DFT results

[r²SCAN] Ti6NbAl5 (P2/m), at 16 GPa: lattice constant a = 4.574 Å, unit-cell parameter b = 5.752 Å, unit-cell edge length c = 6.756 Å, ρ_calc = 4.851 g/cc, mean nearest-neighbor separation = 2.683 Å, minimum first-shell coordination distance d_min of Nb = 2.698 Å
[HISS] CdMn3Se2Te2 (R3m, rhombohedral), at 1 GPa (remark: not the ground state): highest spin moment of any atom = 4.638 Bohr magnetons
[PBEsol] BaSrRu2Rh4In8 (P2/m, monoclinic): average volume per atom = 21.4 Å³ per atom
[PBEsol] Cu3Au-type TaIr3: formation energy per atom = -0.69 eV/atom
[PBEsol+DMFT] MnNbZn4 (F-43m, cubic): computed bandgap energy = 0.00 eV
[r²SCAN] Ta2Mn4GeSi (P4/mmm, tetragonal) (remark: doubtful: it relaxed to a cell whose proportions differ from the given one's by over 8%): formation energy per atom = -0.13 eV/atom
[LDA] C10H10Cl4N2Pt (C2/m, monoclinic), at 1.5 GPa: computed bandgap energy = 0.76 eV
[TM] Fe2Ir3 (C2/m), spins up-up-down: net magnetic moment μ = 0.26 μB/atom
[r²SCAN] ScAgNiGa (F-43m, cubic): density of electronic states g(E) within roughly 0.2 eV on either side of the Fermi level = 0.552 states/eV per atom, average band velocity magnitude at EF = 4.619 10⁵ m/s, relative energy vs. the P63mc polymorph = 62.83 meV per atom
[r²SCAN] LaMnSiN (P4/nmm, tetragonal) (remark: doubtful): frequency of the lowest Γ-point optical mode (negative values denote imaginary frequencies) = 104.8 cm⁻¹
[MACE-MPA-0+D3(BJ) (machine-learned potential)] LiO2Br (P42/ncm): average volume per atom = 13.8 Å³ per atom
[TM] FeSc2Si2 (Immm) (remark: doubtful: it includes the strain energy of another functional's geometry): formation energy per atom = -0.79 eV/atom
[PBEsol] Hf2MnPt9 (P4/mmm, tetragonal), spins alternating (001) planes: net magnetic moment μ = 0.00 μB/atom
[PBEsol] Mn6Fe3Co2Ni (Cm, monoclinic), Cm order with 33% unlike pairs: density of electronic states g(E) within roughly 0.4 eV on either side of the Fermi level = 1.320 states/eV per atom, relative energy vs. the Cm ordering with 67% heteroatomic pairs = -0.362 meV per atom
[PBEsol] Sm2YMn4Sn4 (Immm, orthorhombic): formation energy per atom = -0.22 eV/atom
[PET-OMAD-S (machine-learned potential)] Ru5RhPt2 (P3m1, trigonal): compression modulus = 304 GPa
[SevenNet-l3i5+D3(BJ) (machine-learned potential)] GaCl3 (P-1), at 8 GPa: average volume per atom = 19.7 Å³ per atom [measured: GaCl3 (C2/m) at ambient pressure: volume 29.31 Å³/atom (diffraction)]
[r²SCAN] GaIn3AlN5 (Imm2, orthorhombic): longitudinal sound speed in the polycrystalline material = 6.446 km/s, transverse sound velocity vt of the polycrystalline aggregate = 3.424 km/s, elastic Debye temperature θD = 477.8 K
[vdW-DF2] SiC2N4 (Pn-3m, cubic), +2% biaxial strain in the (001) plane: E(ε) − E(0) = -0.926 meV per atom, average of the two in-plane principal stresses (tension taken as positive) = -0.398 GPa
[HSE06] ordered Sn0.5Ge2.5Pb (Pmm2, orthorhombic), -2.25% uniaxial strain along [001], other dimensions held: computed bandgap energy = 0.00 eV
[r²SCAN] Mg3HfTi2Ag6 (Cmmm, orthorhombic): net magnetic moment μ = 0.29 μB/atom
[PBEsol] ZrB2C (R-3m): ρ_calc = 5.261 g/cc, mean nearest-neighbor separation = 1.710 Å, lattice constant a = 6.425 Å, unit-cell edge length c = 9.921 Å, avg. 1NN shell distance (Zr site) = 2.578 Å
[PBEsol] γ-Ti3O5, -1.2% uniaxial strain along [100]: average volume per atom = 10.4 Å³ per atom [measured: unstrained Ti3O5 (C2/c): volume 10.68 Å³/atom (300 K, diffraction)]
[PBEsol] K2LiScBr6 (I4/m, tetragonal): formation energy per atom = -1.86 eV/atom